Ge1 Sb2 Se1 Te3, freestanding sheet, under an in-plane biaxial strain of +1.2%; DFT (PBEsol); avg. NN distance rNN 2.924 angstrom; thickness between the outermost atoms 10.51 angstrom; smallest first-neighbour distance of selenium 2.990 angstrom; largest Se–ligand distance in the first coordination shell 2.996 angstrom
Nb1 Pb4 Sc1 [I422, tetragonal]; PET-OMat-S (machine-learned potential); lowest Γ-point phonon frequency excluding acoustic modes (imaginary reported as negative) 50.93 cm-1
Mg1 O3 Zn2 [P3m1, trigonal]; PBEsol+D3(BJ) (remark: doubtful); harmonic mean of the directional hole effective masses 0.597 mₑ
Li2 Mn3 O8 V1 [R-3m, rhombohedral]; PBE+U; magnetic moment 0.86 Bohr magnetons per atom
HfTiGe2Si2 [F222], -0.8% biaxial strain in the (010) plane; DFT (PBEsol); near-Fermi-level density of states (DOS, window half-width ≈ 0.2 eV) 0.335 states/eV per atom; total energy per atom referenced to zero strain 2.457 meV per atom; average in-plane normal stress (+ tensile, − compressive) -3.189 GPa
ordered PbS0.2Se0.8 [Immm, orthorhombic], +1.2% strain applied along the [001] axis; DFT (PBE); calculated band-gap energy 0.38 eV
Cd2 Hg3 Se3 Te2 [R3m, rhombohedral]; MACE-MPA-0 (machine-learned potential); Voigt–Reuss–Hill shear modulus 13.29 GPa; E_VRH 35.63 GPa; c11 60.38 GPa; c12 28.87 GPa; c13 23.32 GPa; c33 62.98 GPa
NbMoN2 [P-3m1], +3% biaxial strain in the (11-20) plane; DFT (PBEsol); a-axis length 2.919 angstrom; c lattice constant 5.886 angstrom; mass density 8.519 g cm⁻³; avg. NN distance rNN 2.207 angstrom; smallest first-neighbour distance of molybdenum 2.196 angstrom; largest Mo–ligand distance in the first coordination shell 2.207 angstrom
Cs2CuNbSe4 [Fddd], +4.5% uniaxial strain along [001]; DFT (PBEsol); total energy per atom referenced to zero strain 3.263 meV per atom; uniaxial stress σ (positive in tension) 0.724 GPa
Cu6 O7 V2 [P2_1/c, monoclinic]; DFT (r2SCAN); max. atomic spin moment ms 1.130 μ_B
F1 H4 P1 [P6_3mc, hexagonal]; DFT (PBE); lowest Γ-point phonon frequency excluding acoustic modes (imaginary reported as negative) 32.53 cm-1; ε∞ (isotropic average) 2.078; static refractive index n(0) averaged over directions 1.442; refractive index difference ne − no -0.001
rutile titania [P4_2/mnm, tetragonal], (001)-plane biaxial strain: +1.5%; DFT (r2SCAN) (remark: doubtful); me* 0.87 mₑ; vs measured: unstrained TiO2 (anatase, I41/amd): electron mass 1 m_e (single crystal)
Mo2 Nb1 Se8 W1 [Pmm2, orthorhombic], (010)-plane biaxial strain: -1.5%; rev-vdW-DF2; total energy per atom referenced to zero strain 6.242 meV per atom; average in-plane normal stress (+ tensile, − compressive) -3.150 GPa
Mn3 Ni12 Pt8 Si6 [Fm-3m, cubic]; DFT (PBE); formation energy per atom -0.36 eV/atom
As1 B3 In3 P5 [P3m1, trigonal], -2% strain applied along the [0001] axis; DFT (PBE); near-Fermi-level density of states (DOS, window half-width ≈ 0.4 eV) 0.111 states/eV per atom; total energy per atom referenced to zero strain 5.320 meV per atom; uniaxial stress σ (positive in tension) -4.536 GPa
rocksalt indium(III) antimonide, (001)-plane biaxial strain: +1.5%; DFT (PBEsol); near-Fermi-level density of states (DOS, window half-width ≈ 0.2 eV) 0.632 states/eV per atom; Fermi velocity averaged over the Fermi surface 9.969 10⁵ m/s; average in-plane normal stress (+ tensile, − compressive) 1.657 GPa
Ca1 Hf1 O2 S1 [P4/mmm, tetragonal], under 9 GPa pressure; SevenNet-l3i5 (machine-learned potential); average volume per atom 15.9 Å³ per atom
WMo3S8 [Imm2], -1% biaxial strain in the (010) plane; GFN1-xTB (tight binding) (remark: doubtful: it relaxed to a cell whose proportions differ from the given one's by over 8%); me* 0.88 mₑ
Mo1 N3 Zr2 [P-3m1, trigonal]; PET-OMat-S (machine-learned potential); formation energy per atom -1.27 eV/atom
Ni1 Si8 Ti7 [Pm, monoclinic], (001)-plane biaxial strain: +2.4%; DFT (r2SCAN); a-axis length 6.527 angstrom; length of lattice vector b 3.721 angstrom; c lattice constant 9.757 angstrom; mass density 4.335 g cm⁻³; avg. NN distance rNN 2.477 angstrom; smallest first-neighbour distance of titanium 2.473 angstrom
Cl1 Lu1 O4 Y2 [P4/mmm, tetragonal], under 6 GPa pressure; DFT (PBE) (remark: doubtful); harmonic mean of the directional hole effective masses 1.133 mₑ
defect chalcopyrite mercury selenogallate, (110)-plane biaxial strain: -2%; WC; calculated band-gap energy 0.98 eV; vs measured: unstrained HgGa2Se4 (I-4): band gap 2.08 eV (experimental column of Table 2)
ordered NiSi0.25Ge0.75 [Pmn2_1, orthorhombic], +1.5% strain applied along the [001] axis; DFT (r2SCAN); average volume per atom 13.0 Å³ per atom
Cu1 Fe5 Se6 [P-3m1, trigonal], ε = -3% along [11-20], all other strain components zero; SevenNet-l3i5 (machine-learned potential) (remark: doubtful: a control may not isolate what it is meant to, or may not be quite as described); total energy per atom referenced to zero strain 6.848 meV per atom; uniaxial stress σ (positive in tension) -3.807 GPa